First-principles data

crystal, symmetry, case, functional, remark, result, measured
β-cristobalite-type GeO2, No. 122, (1 0 1)-oriented surface, r²SCAN, may be polar, surface formation energy 2.05 J m-2, -
Co2SnTeZr2, No. 122, -, HSE06, -, computed direct band gap 1.45 eV, -
Ag2CdS3SiTe, No. 8, -, r²SCAN, -, ρ 4.98 g/cm³; E_hull (compound itself excluded from the hull) 72 meV/atom; cohesive energy per atom 3.28 eV atom⁻¹, -
AlCs8O4, No. 121, (1 1 1)-oriented surface, r²SCAN, perhaps lowered by a distortion, surface formation energy 0.03 J m-2, -
AgCuIn2S4, I-4, "bands: hse06, direction: fastest, kelvin: 300, field: 100, length: 50", ensemble Monte Carlo (on r²SCAN's valleys corrected by HSE06), -, average electron transit velocity for the first 50 nm traveled in a 100 kV/cm field 3.34 10⁷ cm/s; electron mobility parallel to the electric field (Monte Carlo) 1400 cm²/Vs, -
C5NZr6, No. 12, -, "phonons alone in r²SCAN, at 300 K", -, mean free path of conduction electrons at 300 K with the r2SCAN meta-GGA 13.4 nm, -
LaLuV2O6, P21, -, r²SCAN+U, -, formation enthalpy -3.23 eV atom⁻¹, -
GaAl4P5, Cmc21, "temperature: 300, grain: 20", Boltzmann equation in the hybrid HSE06, -, "orientationally averaged κph at T = 300 K from the BTE with HSE06 force constants 39.97 W/(m K); HSE06 Boltzmann-transport lattice thermal conductivity κl along the poorest-conducting direction at 300 K 33.61 W/(m K); max-to-min anisotropy ratio of the phonon thermal conductivity at 300 K from HSE06 BTE calculations 1.35; mean relative phonon linewidth at 300 K (BTE, HSE06) 0.38 %; fractional contribution of the wave-like channel to κph at T = 300 K (BTE, HSE06 force constants) 0.75 %; HSE06 mean lattice thermal conductivity κ_lat at 300 K including boundary scattering in 20 nm grains 5.7 W/(m K)", -
KNaPtTe, Pmmn, (010) surface, r²SCAN, -, surface formation energy 0.26 J m-2, -
Be7Si2Ti3, No. 160, -, r²SCAN, -, maximum local moment m_max 0.29 Bohr magnetons; magnetization 0.00 T; spin polarization ratio at the Fermi energy (absolute value) 0.00 %; energy gain of the FM state over the most stable alternative spin configuration -7.2 meV per magnetic atom, -
N2Sr2Y, No. 164, -, r²SCAN, -, magnetic moment per atom 0.00 μB per atom, -
B1 NZr, -, -, isotropic Eliashberg theory in r²SCAN, -, Tc (isotropic Migdal–Eliashberg) 13.6 K, superconducting temperature 10 K
Pd7S8, No. 81, -, r²SCAN, -, compression modulus 80 GPa, -
Ga4O9V2, No. 165, -, r²SCAN+U, -, formation enthalpy -2.26 eV atom⁻¹, -
FeZn3, P63/mmc, -, r²SCAN, -, volume per atom 13.2 Å³/atom, -
BeC4N2Si5, No. 115, (0 0 1)-oriented surface, r²SCAN, -, surface formation energy 2.35 J m-2, -